At the r²SCAN level, Co3GaSn2 (P6/mmm) shows a ΔE_f of 0.01 eV per atom.
According to HSE, ZnCoF6 (R-3) has a computed VBM–CBM gap of 2.44 eV.
According to r²SCAN, Ti2C (R-3m) has a smallest unscreened plasma frequency for any polarisation direction of 2.98 eV, a largest principal plasma frequency of 4.08 eV, an a-axis plasma frequency of 4.08 eV, a plasma frequency for light polarized along b of 4.08 eV, an unscreened plasma frequency along c of 2.98 eV and an RMS Fermi velocity v_F,rms of 3.23 10⁵ m/s.
At the r2SCAN+rVV10 level, Sn5Se6 (C2/m) shows a V/N of 27.0 Å³/atom.
At the r²SCAN level, the (32-51) surface of Mg3Rh3Bi (R-3m) shows a γ_surf of 1.27 J m⁻².
According to HSE, orthoferrite SmFeO3 (Pnma) (remark: 4f levels left out) has a computed VBM–CBM gap of 3.61 eV. When it is measured, the optical gap is 2.06 eV.
According to HSE, tetragonal Ru2Ge3 has a V/N of 15.0 Å³/atom. Experimentally, it has a volume of 14.76 Å³/atom (diffraction).
At the GW (G₀W₀@r2SCAN) level, KC6O3NH4 (P21/c) shows a computed VBM–CBM gap of 4.01 eV.
According to r²SCAN, the (10-12) surface of Mn3Pt (P6_3/mmc) has a γ_surf of 1.74 J m⁻².
At the r2SCAN+U level, CoAs2O6 (P-31m) shows a magnetic moment per atom of 0.00 μB per atom.
According to a fit to the RPA's screening (on r2SCAN's bands), CaAl2O4 (P2_1/m) has a range-separation parameter of the model dielectric function of 1.48 Å⁻¹.
At the derived from diffusion Monte Carlo on cohesion (with LDA's fixed nodes) and from the RPA on formation and cohesion (on r2SCAN's orbitals) level, BaBS3 (P1) shows a RPA underbinding in the cohesive energy of 0.22 eV per atom.